| compound | symmetry | functional | volume per atom [Å^3/atom] | experiment |
|---|---|---|---|---|
| Rh₄La₃CaO₁₄ | Pmna, #53 | DFT-r2SCAN | 12.7 | - |
| ordered ZnGe₀.₅Si₀.₅As₂ | I-4, #82 | DFT-HSE06 | 22.2 | - |
| Rb2MgHgCdTe4 | I222 | r²SCAN+rVV10 | 35.8 | - |
| CaBC5 | Amm2 | DFT-PBEsol | 10.7 | - |
| Cd₅Nb₃Zr₂ | Amm2, #38 | DFT-r2SCAN | 20.6 | - |
| BNH | C2/m | r²SCAN+rVV10 | 8.6 | - |
| TiScN₂ | P6₃/mmc, #194 | DFT-r2SCAN | 10.4 | - |
| Al₆Zn₈Cu₃Ca₂ | R-3m, #166 | DFT-r2SCAN | 15.8 | - |
| Zr₂TeO₆ | P2₁/c, #14 | r²SCAN+D4 | 12.6 | - |
| lithium metavanadate | R3c, #161 | DFT-r2SCAN | 9.4 | - |
| GeSO₄ | Pnma, #62 | r²SCAN+rVV10 | 13.1 | - |
| V₅Ta₃O₂₀ | P4, #75 | r²SCAN+U | 12.7 | - |
| titanium(II) telluride | P6₃/mmc, #194 | r²SCAN+rVV10 | 22.8 | volume 20.34 Å³/atom (diffraction) |
| AgZn2Al | R-3m | DFT-PBEsol | 15.3 | - |
| ordered Ga₀.₂Al₀.₈ | R-3m, #166 | revTPSS | 16.2 | - |
| Rh₅CsS₈ | C2/m, #12 | DFT-r2SCAN | 19.1 | - |
| YSc2Ti3B12 | P6/mmm | DFT-r2SCAN | 9.6 | - |
| ordered Mg₂Ge₀.₅Si₀.₅ | Cmmm, #65 | DFT-r2SCAN | 24.7 | - |
| indium monobismuthide | F-43m, #216 | r²SCAN+rVV10 | 37.8 | InBi (P4/nmm): volume 29.88 Å³/atom (diffraction) |
| LaSeS | Pnma | DFT-r2SCAN | 24.6 | - |
| V₂MgF₆ | C2/m, #12 | DFT-r2SCAN | 12.2 | - |
| Bi3Sb | R3m | rev-vdW-DF2 | 34.8 | - |
| Ni₇Sr₈H₂₄ | I4/mmm, #139 | DFT-r2SCAN | 10.2 | - |
| CaSr₂P₂ | Cmc2₁, #36 | r²SCAN+rVV10 | 29.7 | - |
| TcZr₈ | R32, #155 | DFT-r2SCAN | 22.1 | - |
| NbTi₄N₄ | Cm, #8 | DFT-r2SCAN | 10.7 | - |
| HfCu₃O₄ | C2/m, #12 | r²SCAN+U | 13.0 | - |
| epsilon1-tricopper germanide | - | DFT-r2SCAN | 12.4 | - |
| V₃Ta₃Ti₂O₁₆ | P1, #1 | DFT-r2SCAN | 10.9 | - |
| Sr₂C₁₂HF | P-6m2, #187 | DFT-r2SCAN | 10.7 | - |
| SmBi3 | Pm-3m | r²SCAN+rVV10 | 30.0 | - |
| MgZnNiO3 | P3m1 | DFT-r2SCAN | 9.3 | - |